First-principles data

Within LDA (VWN), a sheet of Ge4Te3S is found to have a computed E_g (direct) of 0.983 eV. Within LAK, Pb₃HfZr₂O₉ (P3m1, trigonal) (-1.5% biaxial strain parallel to (0001)) is found to have a computed E_g (direct) of 3.667 eV. ordered WS₁.₅Te₀.₅ (P3m1, trigonal) (ε_[11̄00] = -1.2%, uniaxial) was studied in revPBE, where its computed E_g (direct) equals 1.159 eV. Within HSE06@PBE, α-LiFeO2-type lithium indium oxide ([001] axis strained by +2%, remaining dimensions unchanged) is found to have a computed E_g (direct) of 3.958 eV. A nanosheet of BiSbSeTe₂ (biaxially strained in plane by +2%) was studied in SCAN, where its computed E_g (direct) equals 1.052 eV. Within revPBE, BaPt₂S₃ (P4₁2₁2, tetragonal) is found to have a computed E_g (direct) of 1.199 eV. Within DFT (r2SCAN), a nanosheet of ordered W₀.₅Mo₀.₅Te₂ (biaxially strained in plane by +1%) is found to have a computed E_g (direct) of 1.164 eV. RbTlBi₂O₄ (C2, monoclinic) (ε_[100] = -2%, uniaxial) was studied in r²SCAN+D3(BJ), where its computed E_g (direct) equals 2.585 eV. A nanosheet of MoSSe (biaxially strained in plane by +2.4%) was studied in GFN1-xTB (tight binding), where its computed E_g (direct) equals 1.127 eV. Within GW (G0W0@PBEsol), ordered NaBr₀.₇₅Cl₀.₂₅ (Pm3̄m, cubic) (under 2 GPa pressure) is found to have a computed E_g (direct) of 7.172 eV. RbH2PO3Te (Cm) was studied in PBE0@PBE, where its computed E_g (direct) equals 4.729 eV. In₃Ga₂AlAs₆ (C222, orthorhombic) was studied in HSE06+D3(BJ)-ATM, where its computed E_g (direct) equals 0.962 eV. berndtite (tin disulfide) (P3̄m1, trigonal) (ε_[11̄00] = -1.2%, uniaxial) was studied in PBE+D3(BJ), where its computed E_g (direct) equals 1.817 eV. Measurements on unstrained SnS2 (P-3m1) find a smallest direct gap of 2.88 eV (optical measurement). ZnPbO₂ (P4mm, tetragonal) (ε_[100] = -3%, uniaxial) was studied in HSE06@PBE, where its computed E_g (direct) equals 3.032 eV. Within GW (G0W0@PBEsol), CaBe₂As₂ (P3̄m1, trigonal) (ε_[0001] = -2%, uniaxial) is found to have a computed E_g (direct) of 2.648 eV. Sn2S3Se (P3m1) (-1.5% biaxial strain in the (11-20) plane) was studied in PBEsol+D3(BJ), where its computed E_g (direct) equals 0.966 eV. Ge₂SbGaS₅ (P3m1, trigonal) was studied in DFT (r2SCAN), where its computed E_g (direct) equals 0.651 eV. ordered HfS₁.₂Se₀.₈ (P3m1, trigonal) was studied in PBE+D3(BJ) (remark: doubtful: the gap is so narrow that the bands may be crossed or inverted), where its computed E_g (direct) equals 0.921 eV. BaTiO3 (Pm) (+1% biaxial strain in the (001) plane) was studied in DFT (PBE), where its computed E_g (direct) equals 2.688 eV. Experiment gives unstrained BaTiO3 (tetragonal, P4mm) a smallest direct gap of 3.05 eV (single crystal, 298 K, from k^2 extrapolation, optical absorption edge). WO3 (Pm-3m) (-3% uniaxial strain along [110], other dimensions held) was studied in vdW-DF-C09, where its computed E_g (direct) equals 1.513 eV. In the lab, unstrained WO3 (P21/c) shows a smallest direct gap of 3.5 eV (direct optical gap, photoelectrochemical). YAl₂GaN₄ (Cmmm, orthorhombic) (+4.5% biaxial strain parallel to (010)) was studied in PBE0, where its computed E_g (direct) equals 3.229 eV. Within PBE+rVV10L, Ta₂O₅ (tantalum pentoxide) (Cmmm, orthorhombic) is found to have a computed E_g (direct) of 2.834 eV. Experimentally, Ta2O5 (Amm2) has a band gap of 4.0 eV (powder, diffuse reflectance). YTaO₄ (yttrium tantalate) (Pmn2₁, orthorhombic) was studied in DFT (r2SCAN), where its computed E_g (direct) equals 5.121 eV. Experimentally, YTaO4 (C2/c) has an optical gap of 5.0 eV (single crystal, absorption edge from Tauc plots of polarized transmittance). GaTe (gallium telluride) (R3m, rhombohedral) was studied in HSE06@PBE, where its computed E_g (direct) equals 1.266 eV. Experimentally, GaTe (P63/mmc) has a smallest direct gap of 1.45 eV (film, optical transmission).